Task: estimate the PBEsol result for GaAlNAs (space group #156) (ε_[11-20] = +1.2%, uniaxial).
Answer: density of states within about 0.2 eV of the Fermi level 0.097 states/eV per atom, energy relative to the unstrained cell 0.736 meV/atom and uniaxial stress, positive in tension 1.394 GPa

Q: What does PBEsol give for Ga6SbBi5 (space group #8)?
A: The volume is 31.1 Å³ per atom.

Task: estimate the HSE06@PBE result for MgZn2O3 (space group Imm2) (+3.6% shear strain between [001] and [100]).
Answer: calculated band gap 3.10 eV
Experimentally, MgZn2O3 (alloy, P63mc) has a band gap of 3.99 eV (film, optical transmission).

Task: estimate the PBE result for zinc-blende GaSb (space group #216) (with the lattice vectors of AlSb).
Answer: shear modulus (Hill average) 28.19 GPa, Young's modulus (Hill average) 69.38 GPa, elastic constant C11 69.87 GPa, elastic constant C12 29.46 GPa, elastic constant C44 35.24 GPa and Poisson's ratio (Hill average) 0.231
As measured, unstrained GaSb (F-43m) has a shear modulus of 34 GPa (polycrystal, 298 K), a Young's modulus of 85 GPa (polycrystal, 298 K) and a C12 of 40.27 GPa. As measured, unstrained GaSb (cubic, F-43m) has a C11 of 88.34 GPa. As measured, unstrained GaSb (zinc blende, F-43m) has a C44 of 43.2 GPa (300 K). As measured, unstrained GaSb (zincblende, F-43m) has a Poisson's ratio of 0.31.